DFT results

PBEsol+D3 gives ordered In0.5Ga0.5P0.5As0.5 (space group No. 8) a calculated band gap of 0.43 eV.
HSE06@PBE gives MgZn4O5 (space group C2/m) (+0.75% uniaxial strain along [001]) a calculated band gap of 3.20 eV. When Mg0.2Zn0.8O (wurtzite, P63mc) is measured, the band gap is 3.58 eV (film, 300 K, UV-Vis transmittance and reflectance).
r²SCAN predicts that Ba2InNbO6 (space group P4/mmm) has a calculated band gap of 0.47 eV.
LDA predicts that a two-dimensional (2D) nanosheet of MoSSe has a calculated band gap of 1.69 eV.
HSE06@PBE gives PbZrO3 (space group No. 38) ((001) in-plane biaxial strain of +1.6%, no out-of-plane cell relaxation) a calculated band gap of 3.67 eV.
LDA predicts that PbGeO2 (space group No. 129) has a calculated band gap of 1.19 eV.
PBE0@PBE gives ordered Mg2Sn0.5Si0.5O4 (space group No. 216) (+3% equibiaxial strain in (001)) a calculated band gap of 5.21 eV.
HSEsol gives In2GaNAs2 (space group P3m1) a calculated band gap of 0.00 eV.
GW (G₀W₀@PBE) gives ZnSe (-2% axial strain in the [111] direction) a calculated band gap of 2.30 eV. When ZnSe (F-43m) is measured, the band gap is 2.7 eV (p-type).
PBEsol predicts that a two-dimensional (2D) nanosheet of NbMoTe4 (both in-plane lattice constants changed by +2%) has a calculated band gap of 0.00 eV.
PBE gives InScAl2O6 (space group P21/c) (-1% biaxial strain in the (001) plane) a calculated band gap of 2.06 eV.
r²SCAN predicts that Sr2PbTiO6 (space group No. 123) (remark: doubtful) has a calculated band gap of 0.65 eV.